Calculated properties

PET-OMAD-S (machine-learned potential) gives In3GaPAs3 (space group Pmm2) an average volume per atom of 26.1 Å³/atom. PET-OMat-S (machine-learned potential) predicts that Rh3PtNi2Al6 (space group P4mm) has an average volume per atom of 13.2 Å³/atom. MACE-MPA-0 (machine-learned potential) gives RuNiSi2 (space group P21) (+1% biaxial strain in the (001) plane) an average volume per atom of 12.3 Å³/atom. PET-OMat-S (machine-learned potential) predicts that ZrVTe8 (space group P422) (-1% uniaxial strain parallel to [110]) has an average volume per atom of 30.8 Å³/atom. revPBE gives Mn2FeCo (space group P4/mmm) an average volume per atom of 11.8 Å³/atom. PET-OMAD-S+D3(BJ) (machine-learned potential) predicts that BaPbZr2O6 (space group Amm2) has an average volume per atom of 14.3 Å³/atom. rev-vdW-DF2 predicts that Ru3Mo (space group Pmmm) has an average volume per atom of 14.1 Å³/atom. GGA-PBEsol predicts that Hg4SnSeTe4 (space group R3m) has an average volume per atom of 26.9 Å³/atom. revPBE+D3(BJ) predicts that Ga2AlAs3 (space group Imm2) has an average volume per atom of 22.5 Å³/atom. GGA-PBE predicts that Ru2Rh (space group C2/c) has an average volume per atom of 13.8 Å³/atom. SevenNet-l3i5 (machine-learned potential) gives ordered Ge0.5Si0.5O2 (space group C2) ((001) plane strained biaxially by +4.5%) an average volume per atom of 17.7 Å³/atom. PBE+D3(BJ) gives ZrSe2 (space group P-3m1) (-4.5% uniaxial strain parallel to [11-20]) an average volume per atom of 23.5 Å³/atom. Experimentally, unstrained SiC (R3m) has a volume of 10.33 Å³/atom (diffraction). MEAM (force field) predicts that 4H-SiC ((0001) plane strained biaxially by +3%) has an average volume per atom of 10.9 Å³/atom. MACE-MPA-0 (machine-learned potential) gives CoNiGeSi (space group Pmmm) an average volume per atom of 11.7 Å³/atom. GGA-PBEsol gives YSc2N3 (space group P-3m1) ((10-10) plane strained biaxially by -1%) an average volume per atom of 12.0 Å³/atom. SevenNet-0 (machine-learned potential) predicts that SiGe (space group P-6m2) (at 2 GPa) has an average volume per atom of 21.4 Å³/atom. LDA predicts that Ga2CS (space group P3m1) ((0001) plane strained biaxially by +3%) has an average volume per atom of 16.2 Å³/atom. MACE-MPA-0 (machine-learned potential) predicts that TlSbS3 (space group Pnma) has an average volume per atom of 25.4 Å³/atom. In experiments on unstrained Cu2MnSn (Fm-3m), the volume is 14.72 Å³/atom (diffraction). GGA-PBEsol predicts that Cu2MnSn (space group Ama2) (+0.5% uniaxial strain parallel to [100]) (remark: not the ground state) has an average volume per atom of 14.0 Å³/atom. Experimentally, Sr2TiO4 (I4/mmm) at ambient pressure has a volume of 13.58 Å³/atom (diffraction). GGA-PBEsol gives Ruddlesden-Popper Sr2TiO4 (P = 2 GPa) an average volume per atom of 13.2 Å³/atom. Measurements on unstrained In2Ge2O7 (C2/m) find a volume of 12.73 Å³/atom (300 K, diffraction). PET-MAD-S 1.6 (machine-learned potential) predicts that thortveitite-type In2Ge2O7 ((010) plane strained biaxially by +3.6%) has an average volume per atom of 13.4 Å³/atom. GGA-PBEsol gives BaMn2As2 (space group I4/mmm) ((110) plane strained biaxially by +2%) an average volume per atom of 21.5 Å³/atom. rev-vdW-DF2 gives HfTiNb2N4 (space group P2/m) an average volume per atom of 10.6 Å³/atom. GGA-PBEsol predicts that Sn2GeTe3 (space group P-3m1) has an average volume per atom of 29.3 Å³/atom.